Calculated properties

## BiRu₂O₆ (P3̄1m), (112̄0) surface plane, d_slab = 10.4 Å
DFT (PBEsol) results
surface energy: 1.19 J/m2

## Ca2MgRh3 (P63/mmc), (10-10) surface, 14.2 Å film
hybrid DFT (HSE06) results
theoretical band gap: 0.00 eV

## Ni₄LaCaGe₂ (P6̄m2), (112̄0) surface plane, d_slab = 8.1 Å
HSEsol results
theoretical band gap: 0.00 eV

## RuMg₂H₆ (Fm3̄m), (111) surface plane, d_slab = 3.8 Å
TASK results
theoretical band gap: 4.39 eV

## Al₁₂Rh₃Ir (Imm2)
DFT-LDA results
remark: doubtful: it includes the strain energy of another functional's geometry
energy of mixing from IrAl3 and RhAl3 in the P63/mmc structure: 1.735 meV/atom

## ordered Cd₀.₄Hg₀.₆Se₀.₂Te₀.₈ (C2)
SCAN results
remark: doubtful: it includes the strain energy of another functional's geometry
energy of mixing from Cd5SeTe4 and Hg5SeTe4 in the I-4 structure: 1.188 meV/atom

## BaAu2SnSb (I-4m2), neutral Sb-on-Sn antisite, 25-atom cell, from the pure elements
DFT (PBEsol) results
formation energy: 0.14 eV

## In3Al2P3Sb2 (Cm), (010) surface, 4.2 Å film
vdW-DF2 results
theoretical band gap: 1.68 eV

## LaCrCl2F4 (I4/mmm)
optPBE-vdW results
remark: doubtful
electron effective mass: 1.00 m_e

## Mn2VGeN (I4/mcm)
PET-OMat-S (machine-learned potential) results
shear modulus (Hill average): 72.87 GPa
Young's modulus (Hill average): 184.7 GPa
elastic constant C11: 277.5 GPa
elastic constant C12: 72.83 GPa
elastic constant C13: 57.19 GPa
elastic constant C33: 261.2 GPa

## PtNi3Cu2Al4 (P3m1), (11-20) surface, 8.0 Å film
HISS results
theoretical band gap: 0.00 eV

## LaInF6 (Fm-3m), neutral La interstitial, 32-atom cell
DFT (PBEsol) results
remark: doubtful: the moment doesn't fit the electron count, so bands are partly filled on this k-mesh
net spin moment of the cell: 0.556 μB
largest spin moment on one atom: 0.033 μB

## IrTiSc (P6̄2m)
DFT-LDA results
remark: doubtful: it includes the strain energy of another functional's geometry
formation energy: -0.71 eV/atom

## M-TaYO₄, (110) surface plane, d_slab = 4.7 Å
HSEsol results
ionization potential: 7.42 eV

## Ca2Pb (Pnma), (100) surface, 7.4 Å film
HSEsol results
theoretical smallest direct gap: 0.482 eV
expt.: bulk Ca2Pb (Pnma): band gap 0.46 eV (temperature dependence of resistivity)

## Rh₆ZrGe₄ (P6̄m2), Sn replacing Ge (Sn(Ge)) (6-fold site), 8.33% Sn substitution
r2SCAN-L results
density of states within about 0.4 eV of the Fermi level: 0.490 states/eV per atom